Calculated properties

Crystal & Symmetry & Case & Theory & Remark & Result & experimental value \\
\hline
alpha-lanthanum carbide & - & (001) surface plane, 9.8 Å film & PET-OMAD-S (machine-learned potential) & - & surface energy σ 0.8 J m⁻² & - \\
wurtzite AlN & P63mc & (10-10) surface, 8.0 Å film & LDA & - & surface energy σ 2.5 J m⁻² & - \\
In3Al2GaN6 & Cm & point defect S_{N} (site 4 of 4), 1 in 24 & PBE+D3(BJ) & - & calculated largest eigenvalue gap in the neighborhood of the Fermi level 0.654 eV; calculated E_LUMO − E_HOMO 0.000 eV & - \\
ilmenite sodium metaniobate & - & (10-11) surface plane, 17.9 Å film & WC & - & E_vac − E_CBM 2.6 eV & - \\
Mo2S3Te & - & two-dimensional (2D) nanosheet & WC & doubtful & E_vac − E_CBM 4.5 eV & - \\
CsCl-type ruthenium monoaluminide & - & - & optB86b-vdW & - & mean atomic volume 13 Å³ per atom & volume = 13.39 Å³/atom (diffraction) \\
titanium(IV) oxide-II & - & point defect V_{O}^0, 24-atom cell, O-rich & PBEsol & - & E_f 5.4 eV & - \\
titanium orthosilicate & Pnc2 & point defect V_{Ti}^0, 24-atom cell & revPBE & - & calculated largest eigenvalue gap in the neighborhood of the Fermi level 1.679 eV; calculated E_LUMO − E_HOMO 0.000 eV & - \\
Heusler MnCo2Sb & Fm-3m & (110) surface plane, 4.2 Å film & PBEsol & - & surface energy σ 1.7 J m⁻² & - \\
InGaAlSb3 & P3m1 & (11-20) surface plane, 4.4 Å film & PBE+D3(BJ) & - & E_vac − E_VBM 4.8 eV & - \\
ZrTi3Co4Sb4 & P-43m & - & PBEsol & - & bulk modulus B 155 GPa & - \\
Al6PN2As3 & P31m & - & PBE & - & formation energy from the elements -0.5 eV atom⁻¹ & - \\